With optB88-vdW//rev-vdW-DF2 in VASP, we obtain for B20 CoSi in P213 a formation energy of -0.48 eV per atom. Measurements on it find a formation enthalpy of -24 kcal/mol (FeSi type).
Calculations on N5Nb4 in I4/m, tetragonal with r2SCAN+rVV10//rev-vdW-DF2 (remark: not checked against measurements) yield a formation energy of -1.30 eV per atom.
With optB88-vdW//rev-vdW-DF2, we obtain for C5Ti8 in R-3m, rhombohedral (remark: not checked against measurements) a formation energy of -0.80 eV per atom.
Calculations on BRh2 in Pnma, orthorhombic with r2SCAN+rVV10//rev-vdW-DF2 (remark: not checked against measurements) yield a formation energy of -0.23 eV per atom.
Calculations on Ru2Si in Pnma, orthorhombic with RPBE//rev-vdW-DF2 yield a formation energy of -0.38 eV per atom.
Calculations on VAl10 in Fd-3m with optB88-vdW//rev-vdW-DF2 yield a formation energy of -0.12 eV per atom.
With RPBE on rescaled r2SCAN geometries, we obtain for tantalum nitride in P-62m, hexagonal a formation energy of -0.98 eV per atom. Experimentally, TaN (hexagonal) has a formation enthalpy of -1.3 eV/atom (298 K).
Calculations on MnP-type NiSi in Pnma with optB88-vdW//rev-vdW-DF2 in VASP yield a formation energy of -0.42 eV per atom. When NiSi (Pnma) is measured, the formation enthalpy is -20.6 kcal/mol (298 K).
Calculations on titanium trialuminide in I4/mmm, tetragonal with r2SCAN yield a formation energy of -0.43 eV per atom. As measured, TiAl3 (DO22, I4/mmm) has a formation enthalpy of -146.4 kJ/mol (298 K).
Calculations on tungsten mononitride in Pm-3m, cubic with optB86b-vdW on r2SCAN geometries yield a formation energy of -0.54 eV per atom. In experiments on WN (δ, WC-type, P-6m2), the formation enthalpy is -24.5 kJ/mol (298 K).
Calculations on CrB-type tantalum monoboride with RPBE//rev-vdW-DF2 (remark: not checked against measurements) yield a formation energy of -0.81 eV per atom.
With r2SCAN+rVV10//rev-vdW-DF2, we obtain for CrB-type AlZr a formation energy of -0.53 eV per atom. In the lab, it shows a formation enthalpy of -106 kJ/mol (Knudsen effusion).
With r2SCAN+rVV10//rev-vdW-DF2, we obtain for cobalt diphosphide in P2_1/c, monoclinic (remark: not checked against measurements) a formation energy (from solid Co and black phosphorus) of -0.55 eV per atom.
With rev-vdW-DF2, we obtain for C3Sc4 in I-43d, cubic (remark: not checked against measurements) a formation energy of -0.60 eV per atom.
With r2SCAN, we obtain for TiTaN2 in I41/amd (an ordered alloy) a formation energy of -1.50 eV per atom.
With optB88-vdW//rev-vdW-DF2, we obtain for Ti6O in P-31c (remark: not checked against measurements) a formation energy of -0.89 eV per atom.
Calculations on B2 rhodium aluminide with rev-vdW-DF2 in VASP yield a formation energy of -1.07 eV per atom. Experimentally, it has a formation enthalpy of -212.7 kJ/mol (powder, direct synthesis calorimetry).
With rev-vdW-DF2, we obtain for L12 NbZn3 in Pm-3m (remark: not checked against measurements) a formation energy of -0.17 eV per atom.
Calculations on Al3Pt2 in P-3m1, trigonal with r2SCAN+rVV10//rev-vdW-DF2 yield a formation energy of -1.06 eV per atom. Measurements on it find a formation enthalpy of -475 kJ/mol, or -0.9846 eV/atom (quoted from the de Boer and Pretorius compilations).
With RPBE//rev-vdW-DF2, we obtain for niobium pentachloride in C2/m, monoclinic (remark: not checked against measurements; has imaginary modes) a formation energy of -1.21 eV per atom. Measurements on it find a formation enthalpy of -797.5 kJ/mol (monoclinic, 298 K).
Calculations on γ-vanadium dihydride in Fm-3m, cubic with r2SCAN+rVV10//rev-vdW-DF2 (remark: not checked against measurements) yield a formation energy of -0.26 eV per atom.
Calculations on Cr3Si-type triniobium aluminide with optB88-vdW//rev-vdW-DF2 yield a formation energy of -0.17 eV per atom. In experiments on it, the formation enthalpy is -77 kJ/mol (powder, 298 K, Knudsen effusion vapour pressure).
With rev-vdW-DF2, we obtain for tantalum dioxide in I4_1/a, tetragonal (remark: not checked against measurements) a formation energy of -2.75 eV per atom.
With optB88-vdW//rev-vdW-DF2, we obtain for NbZn2 Laves phase (remark: not checked against measurements) a formation energy of -0.14 eV per atom.
Calculations on molybdenum disilicide in I4/mmm, tetragonal with PBEsol on r2SCAN geometries yield a formation energy of -0.60 eV per atom. Experimentally, it has a formation enthalpy of -131 kJ/mol (298 K, thermochemical tables).
With rev-vdW-DF2, we obtain for orthorhombic tungsten hexafluoride (remark: not checked against measurements; has imaginary modes) a formation energy of -2.77 eV per atom. Measurements on WF6 (phase not stated) find a formation enthalpy of -418.2 kcal/mol, or -2.591 eV/atom (solid, referred to 298 K, above its melting point).
With RPBE//rev-vdW-DF2, we obtain for Ni5P2 in P6_3cm, hexagonal (remark: not checked against measurements; has imaginary modes) a formation energy (from solid Ni and black phosphorus) of -0.44 eV per atom.
Calculations on B20 AlPd with RPBE//rev-vdW-DF2 (remark: counts from a falsely ferromagnetic state of an element) yield a formation energy of -0.89 eV per atom. Experiment gives AlPd (phase not stated) a formation enthalpy of -180 kJ/mol.
Calculations on tantalum hemicarbide in P-3m1, trigonal with RPBE on r2SCAN geometries yield a formation energy (against diamond) of -0.66 eV per atom.
With rev-vdW-DF2, we obtain for CoBr2 in P-3m1 (remark: not checked against measurements; open d shells are described poorly without a U) a formation energy (from solid Co and Br₂ gas) of -0.49 eV per atom.
Calculations on orthorhombic molybdenum hexafluoride with rev-vdW-DF2 (remark: not checked against measurements; has imaginary modes) yield a formation energy of -2.58 eV per atom.
Calculations on B6Ta5 in Cmmm, orthorhombic with rev-vdW-DF2 (remark: not checked against measurements) yield a formation energy of -0.79 eV per atom.